DFT results

formula & space group & case & method & remark & result & observed \\
\hline
germanium containing 10^20.35 gallium atoms per cm³ as grown in a 10^−3.5 bar hydrogen ambient at 450 °C & - & - & our DFT code (r2SCAN) & in holes, at the solubility limit & log₁₀(doping limit/cm⁻³) 20.62 & - \\
WS₂:Nb ([Nb] = 10^20.7 cm⁻³, growth temperature 900 °C, anion share 0.8) & - & - & VASP (PBEsol) & - & log₁₀ of the valence-band hole concentration in cm⁻³ 20.70; log₁₀ solid solubility (cm⁻³) 20.81; chemical potential excess over saturation -0.0826 eV & - \\
cubic Laves phase YPt₂ & - & - & GGA-PBEsol & - & crystal density 14.53 g/cm3; total DOS at the Fermi energy 0.51 per eV per atom & - \\
NaAcTe₂ & R3̄m & - & HSE & - & calculated band gap 2.24 eV & - \\
GaAs:Be ([Be] = 10^19.5 cm⁻³, growth temperature 480 °C, anion share 0.5) & - & - & VASP (PBEsol) & an upper limit & log10 of the compensating charge concentration in cm⁻³ 12 & - \\
matlockite-type CaBrF & - & - & r2SCAN+rVV10 & - & crystal density 3.89 g/cm3; decomposition energy ΔE_d (compound minus competing phases) -45 meV/atom; crystal binding energy relative to isolated atoms 4.86 eV per atom & - \\
thallium in copper at −0.8 GPa and 253 °C & - & - & PBEsol energies in the five-frequency model & positive pressure is hydrostatic tension & activation energy for solute diffusion 1.81 eV & - \\
NaBO₂ & R3̄c & - & r²SCAN & - & volume 10.7 Å³ per atom & volume 11.08 Å³/atom (diffraction) \\
InTiSeBr₅ & Pc & - & HSE & - & calculated band gap 2.25 eV & - \\
PrRuSi & P4/nmm & (001)-oriented surface & RPBE & - & H adsorption energy (RPBE) -0.09 eV & - \\
1.15 µm of Al3InAs4, doped to 1e15 cm⁻³ & - & - & GGA-PBEsol & - & mixing energy relative to the binary end members 8.6 meV/atom & - \\
Hg2BeF6 & I-42m & - & r2SCAN+rVV10 & - & heat of formation -2.20 eV per atom & - \\
La₂O₂Te & I4/mmm & - & HSE & - & calculated band gap 2.82 eV & - \\
RbLaRu₄As₄ & P4/mmm & (001)-oriented surface & GGA-PBE & - & γ_surf 0.29 J/m2 & - \\
MgSnI₄ & C2/m & - & HSE & - & calculated smallest valence-to-conduction band separation at the same k-point 3.08 eV & - \\
CaCu5-type ThIr₅ & - & (0001)-oriented surface & GGA-PBE & - & γ_surf 2.32 J/m2 & - \\